First-principles data

compound & space group & case & functional & remark & result & lab value \\
\hline
hexagonal Laves phase Al2Hf & - & (0001) face & r2SCAN & on the Hf side of (0001), next to Hf & barrier to splitting adsorbed H2O in r2SCAN 0.42 eV; energy of H2O's fragments side by side in r2SCAN -2.50 eV; transition-state energy for splitting H2O in r2SCAN -0.679 eV & - \\
NiTi2 & Fd-3m & - & LDA & - & volume 13.9 Å³ per atom & volume = 14.94 Å³/atom (diffraction) \\
O3-NaO2Rh & R-3m & - & DD-r2SCANH with spin-orbit coupling & - & computed band gap 3.48 eV & band gap = 1.8 eV (298 K, UV-vis diffuse reflectance) \\
AlLiSe4Zn2 & I-42m & neutral point defect V(Se), at the Se-rich extreme & r2SCAN & - & defect formation energy 3.77 eV & - \\
Ga2AlN3 & Cmc21 & - & HSE06 & - & computed band gap 4.06 eV & Ga2AlN3 (alloy, P63mc): band gap = 4.09 eV (film, photoluminescence peak) \\
BaMgSi & Pnma & - & HSE06 & - & computed band gap 0.36 eV & - \\
MgN4Ta2 & Cmcm & - & HSE06 & - & computed least direct gap 1.84 eV & - \\
CrIn31Se16Sn16 & P2 & - & r2SCAN+rVV10 & - & computed band gap 0.00 eV & - \\
CuSrTe2 & P4/nmm & - & r2SCAN & - & energy of formation -0.96 eV per atom & - \\
Au7Ga2 & P-62m & - & r2SCAN & - & energy of formation -0.08 eV per atom & - \\
As2CaP & P-1 & (1-10) face & r2SCAN & - & surface energy 0.57 J/m² & - \\
Ge3Si13 & P1 & point defect N(i) & r2SCAN & - & binding energy of one added N atom -1.00 eV; volume that one added N atom takes up 5.3 Å³; change of the cell's net moment with one N atom added 1 μB & - \\
Ag2CdIn2S5 & C2221 & - & r2SCAN & - & density 4.82 g/cm³; energy above competing phases 2 meV/atom; cohesive energy 3.26 eV/atom & - \\
SbYZr & I4/mmm & - & r2SCAN & - & bulk modulus 80 GPa & - \\
NNb3 & Pnma & - & r2SCAN & - & adsorption energy of H by r2SCAN -1.20 eV & - \\
AcPd2Al5 & Immm & (100) surface & r2SCAN & - & work function 4.17 eV & - \\